According to HSE06+D3, AsAuS in P2₁/m has a calculated band-gap energy of 0.66 eV.

At the r2SCANh level, ErGaO₃ (erbium gallium oxide) in P6₃cm (remark: 4f levels left out) shows a calculated band-gap energy of 4.58 eV.

According to HSE06, InGa3Se4 in P63mc has a calculated band-gap energy of 1.67 eV.

At the r2SCAN level, Ca₄GaSi₃ (calcium gallium silicide) in Pmm2 shows a calculated band-gap energy of 0.00 eV.

At the DD-RSH-CAM with spin-orbit coupling level, InAl₂P₃ (indium aluminum phosphide) in Cc shows a calculated band-gap energy of 2.44 eV.

At the G0W0 with spin-orbit coupling level, tin monotelluride in Pnma shows a calculated band-gap energy of 0.52 eV. Experiment gives SnTe (phase not stated) a band gap of 0.3 eV (4.2 K, direct, band order inverted at L).

According to HSE06, Pr₂PdO₄ (praseodymium palladium oxide) in Cmce (remark: 4f levels left out) has a calculated band-gap energy of 1.44 eV.

According to HSE06, BaIn₄Se₇ (barium indium selenide) in Pc has a calculated band-gap energy of 2.12 eV.

At the r2SCAN level, intermetallic Mg₅Zn₆ in Cmmm shows a calculated band-gap energy of 0.00 eV.

At the r2SCAN level, YBi₃O₆ (yttrium bismuth oxide) in R-3 shows a calculated band-gap energy of 2.84 eV.

According to HSE06, ScInS₃ (scandium indium sulfide) in I4₁/amd has a calculated band-gap energy of 2.43 eV.

According to HSE06, Pb₂Tm₆MnS₁₄ (lead thulium manganese sulfide) in P3 (remark: 4f levels left out) has a calculated band-gap energy of 1.21 eV.

At the HSE06 level, AsBiO₆W in Amm2 shows a calculated band-gap energy of 3.64 eV.

At the DD-r2SCANH with spin-orbit coupling level, Cu₆SnMoS₈ (copper tin molybdenum sulfide) in F-43m shows a calculated band-gap energy of 1.64 eV.

According to HSE06, Sr₂CaMoO₆ (strontium calcium molybdenum oxide) in P2₁/c has a calculated band-gap energy of 3.79 eV. Experimentally, it has a band gap of 2.7 eV (powder, diffuse reflectance).

At the r2SCAN level, elpasolite cesium silver bismuth chloride shows a calculated band-gap energy of 2.21 eV. When Cs2AgBiCl6 (Fm-3m) is measured, the band gap is 2.77 eV (elpasolite (double perovskite), powder, indirect).